DFT results

Q: What does PBE give for the (11-20) surface of NbMoN2 in P-6m2 (4.3 Å film)?
A: The density of states within about 0.2 eV of the Fermi level is 0.704 states/eV per atom.

As measured, Si3N4 (P63/m) has a formation enthalpy of -828 kJ/mol (powder, 298.15 K, fluorine combustion calorimetry).
Q: What does PBEsol give for β-Si3N4 (remark: doubtful: it includes the strain energy of another functional's geometry)?
A: The formation energy is -1.26 eV per atom.

Q: What does PBEsol give for TiVSi2(100) surface in Immm (film 5.1 angstroms in thickness)?
A: The work function is 4.15 eV.

Task: estimate the rSCAN result for HfWN in P31m.
Answer: density of states within about 0.4 eV of the Fermi level 0.288 states/eV per atom